DFT results

crystal  space group  case  theory  remark  top zone-centre optical mode [cm-1]  measured
WMoS2Se2  P3m1  -  PBE+D3(BJ)  without LO-TO splitting  439  -
HfGe2SiO8  P3  -  SevenNet-0 (machine-learned potential)  without LO-TO splitting  1086  -
ordered W0.75Mo0.25S2  P-6m2  [1-100] axis strained uniaxially by +0.5%  GFN1-xTB (tight binding)  without LO-TO splitting  449  -
InCl  Cmcm  -  PBEsol  without LO-TO splitting  132  -
TaAs2  I4/mmm  -  MACE-MPA-0 (machine-learned potential)  without LO-TO splitting  200  TaAs2 (C2/m): highest zone-centre phonon = 286 cm⁻¹ (by Raman scattering, on a single crystal)
Mg2PdZn  P4/mmm  [001] axis strained uniaxially by -0.5%  PBEsol  without LO-TO splitting  300  -
ZnSnS3  P3m1  relaxed from P3m1  PBE+D3(BJ)  without LO-TO splitting  391  -
Na3NbS4  I-43m  -  PET-OMat-S (machine-learned potential)  without LO-TO splitting  405  -
WGeSiO6  P2  -  CHGNet 0.3.0 (machine-learned potential)  doubtful: it relaxed to a cell whose proportions differ from the given one's by over 8%; without LO-TO splitting  957  -
InGaPSb  P3m1  ε_biax = -2% in the (0001) plane  PET-MAD-S 1.6 (machine-learned potential)  without LO-TO splitting  309  -
GaBAs2  R3m  -  PET-OMAD-S (machine-learned potential)  without LO-TO splitting  627  -
ordered Ga0.5Al0.5Bi  P-4m2  [001] axis strained uniaxially by +1%  PET-OMat-S+D3(BJ) (machine-learned potential)  without LO-TO splitting  295  -
TaVW2  Pmmm  -  PET-MAD-S 1.6 (machine-learned potential)  without LO-TO splitting  260  -
K2LiLuCl6  R-3m  -  MACE-MPA-0 (machine-learned potential)  without LO-TO splitting  343  -
BaTiO3  Amm2  -  PBE  without LO-TO splitting  551  highest zone-centre phonon = 532 cm⁻¹ (Raman scattering)
CdZn2Te3  I-4m2  applied [001]–[110] shear of +4.5%  PBE  without LO-TO splitting  176  -
Cd3ZnSe3Te  P3m1  -  Stillinger-Weber (force field)  without LO-TO splitting  298  -
Cs4BiNbCl12  R-3m  -  PET-OMat-S (machine-learned potential)  without LO-TO splitting  343  -
ZnGeN2  R3m  [0001] axis strained uniaxially by -1%  PET-OMAD-S+D3(BJ) (machine-learned potential)  without LO-TO splitting  787  unstrained ZnGeN2 (Pna21): highest zone-centre phonon = 785.9 cm⁻¹ (single crystal, polarized micro-Raman)
PbTiO2S  P4/mmm  -  PET-OMat-S (machine-learned potential)  without LO-TO splitting  380  -
PbZnS2  I4/mcm  -  PBE  without LO-TO splitting  301  -
CaZn2Sb2  P-3m1  -  PBE  without LO-TO splitting  189  -
ordered Ge0.75Sn0.25  C2/m  -  PBE  without LO-TO splitting  254  -
Y2InN3  P-3m1  -  PBE  without LO-TO splitting  548  -